DFT results

Task: estimate the r2SCAN+rVV10 result for GeNb2Te4 in P21/c (temperature: 300).
Answer: lattice thermal conductivity along c at 300 K by the Boltzmann equation in r2SCAN 2.40 W/(m K)

Q: What does r2SCAN+rVV10 give for CsH3Sn in R3m?
A: The magnetic moment is 0.00 μB per atom.

Q: What does the Boltzmann equation for a metal (on r2SCAN's electron-phonon coupling, with PBEsol's spin-orbit correction) give for Zr4Mo3Re3Tc2 in P4/mmm?
A: The mean free path of electrons at 300 K is 8.1 nm, the phonon-limited resistivity at 300 K is 19.15 μΩ cm, the resistivity at 300 K of a square wire 8 nm wide in r2SCAN, with any correction for spin-orbit coupling is 27.0 μΩ cm, the Drude lifetime of the electrons at 300 K in r2SCAN, with any correction for spin-orbit coupling is 11.6 fs, the ratio of the highest to the lowest resistivity by direction in r2SCAN, with any correction for spin-orbit coupling is 2.71 and the phonon-limited resistivity at 300 K along the best direction in r2SCAN, with any correction for spin-orbit coupling is 15.12 μΩ cm.

Task: estimate the r2SCAN meta-GGA result for Al3Si2 in Pmma.
Answer: volume 17.8 Å³ per atom

Task: estimate the r2SCAN+U result for Mo2O11P2 in Cc.
Answer: magnetic moment 0.00 μB per atom

Experimentally, FeNi (P4/mmm) has a volume of 11.49 Å³/atom (diffraction).
Q: What does r2SCAN meta-GGA give for L10 FeNi in P4/mmm?
A: The volume is 11.1 Å³ per atom.

Task: estimate the r2SCAN+U result for FeKO4Pt in Pnma.
Answer: density 6.21 g/cm³ and energy above competing phases 71 meV/atom

Q: What does anisotropic Eliashberg theory in r2SCAN give for cubic zirconium trialuminide (spin-orbit: if heavy)?
A: The superconducting temperature by anisotropic Eliashberg theory in r2SCAN, with any correction for spin-orbit coupling is 0.7 K.